Calculated properties

formula & system & method & V/N [A^3/atom] & observed \\
\hline
c-boron nitride & -1.5% uniaxial strain along [111] & non-SCC DFTB (tight binding) & 6.3 & unstrained BN (F-43m): volume 5.91 Å³/atom (diffraction) \\